According to PBE, Fe13Co3 (P4/mmm) (-1.5% biaxial strain in the (001) plane) has a total magnetic moment per atom of 2.34 μ_B/atom. According to PBEsol, an ultrathin sheet of MnMgBr4 has a total magnetic moment per atom of 0.83 μ_B/atom. At the PBE level, NiCo2Fe3 (P4/mmm) shows a total magnetic moment per atom of 2.10 μ_B/atom. According to PBEsol, copper indium oxide (P-6m2) (remark: doubtful) has a total magnetic moment per atom of 0.06 μ_B/atom. At the PBEsol level, europium titanate (Pm-3m) (on the lattice of LaTiO3) shows a total magnetic moment per atom of 1.37 μ_B/atom. Measurements on unstrained EuTiO3 (perovskite, slightly tetragonal at low temperature, I4/mcm) find a saturation moment per atom of 1.346 μB (powder, SQUID magnetometry). At the PBE+U level, Ti2FeNaO6 (P4mm) shows a total magnetic moment per atom of 0.00 μ_B/atom. According to PW91, L12 Fe3Pt (Pm-3m) has a total magnetic moment per atom of 1.99 μ_B/atom. Measurements on it find a saturation moment per atom of 2.2 μB (Cu3Au (L1_2) type, ordered, extrapolated to 0 K, magnetization). According to PBE, MnK6Se4 (P63mc) (spins alternating (0001) planes) has a total magnetic moment per atom of 0.00 μ_B/atom. At the r2SCAN level, NiNa2Se2O6 (R-3m) shows a total magnetic moment per atom of 0.00 μ_B/atom. According to PBE, Ni2CoFe (F-43m) has a total magnetic moment per atom of 1.40 μ_B/atom. According to PBEsol, RuZrPbSrO6 (Pmmm) (on the lattice of BaSrZrRuO6) (remark: doubtful) has a total magnetic moment per atom of 0.18 μ_B/atom. According to vdW-DF-C09, magnesium ferrite (Cmcm) has a total magnetic moment per atom of 0.00 μ_B/atom. In experiments on MgFe2O4 (spinel, Fd-3m), the saturation moment per atom is 0.157 μB (0 K). According to PBE, AlMnLa2O6 (P4/mmm) (at 4 GPa) has a total magnetic moment per atom of 0.35 μ_B/atom. According to PBEsol, VYO3 (P63/mmc) has a total magnetic moment per atom of 0.34 μ_B/atom. At the PBEsol level, CuCs2O2 (I4/mmm) shows a total magnetic moment per atom of 0.20 μ_B/atom. According to PBEsol, Mn2Fe2Co (Cm) (remark: doubtful) has a total magnetic moment per atom of 0.30 μ_B/atom. At the WC level, NiCo3Fe4 (Cmmm) (-1.5% biaxial strain in the (001) plane, other dimensions held) shows a total magnetic moment per atom of 2.05 μ_B/atom. According to PBE, Mn2HgCd (Fm-3m) (-1.2% uniaxial strain along [111]) has a total magnetic moment per atom of 0.00 μ_B/atom. According to PBE, CoRhFe2 (Cmcm) (-1.5% biaxial strain in the (001) plane) has a total magnetic moment per atom of 2.13 μ_B/atom. According to PBE, VHfO4 (Cmmm) (+1.6% uniaxial strain along [100]) has a total magnetic moment per atom of 0.17 μ_B/atom. At the HSE06 level, Ti2WHfO8 (Cmmm) shows a total magnetic moment per atom of 0.17 μ_B/atom. At the PBE+U level, Co3Cr4NaO12 (Im-3) shows a total magnetic moment per atom of 0.20 μ_B/atom. According to PBEsol, Sn2CoZnS4 (P4/mmm) (on the lattice of Pb2CoZnS4) (remark: doubtful) has a total magnetic moment per atom of 0.22 μ_B/atom. At the PBEsol level, CsCl-type MnPd (remark: not the ground state) shows a total magnetic moment per atom of 2.19 μ_B/atom. According to rSCAN, V2TaNbO8 (Immm) has a total magnetic moment per atom of 0.33 μ_B/atom. According to r2SCAN, TiScLu2O6 (I4/m) has a total magnetic moment per atom of 0.09 μ_B/atom. According to LDA, CdCl2-type cobalt chloride (-1.5% biaxial strain in the (0001) plane) has a total magnetic moment per atom of 1.00 μ_B/atom. At the PBEsol level, CsFeBr4 (P4/mmm) (on the lattice of RbFeBr4) shows a total magnetic moment per atom of 0.00 μ_B/atom. According to WC, mercury chromium sulfide (Fd-3m) (-3% uniaxial strain along [110]) (remark: doubtful: the k-mesh, or the interpolation on it, may be too coarse) has a total magnetic moment per atom of 0.85 μ_B/atom. Measurements on unstrained HgCr2S4 (spinel, Fd-3m) find a saturation moment per atom of 0.757 μB (4 K). According to PBEsol, Zr7VN8 (P-3m1) has a total magnetic moment per atom of 0.12 μ_B/atom. At the PBEsol level, fluorite-type chromium dihydride (on the lattice of VH2) shows a total magnetic moment per atom of 0.37 μ_B/atom. At the LDA level, FeNiB (Ima2) (+1.2% uniaxial strain along [010]) shows a total magnetic moment per atom of 0.77 μ_B/atom.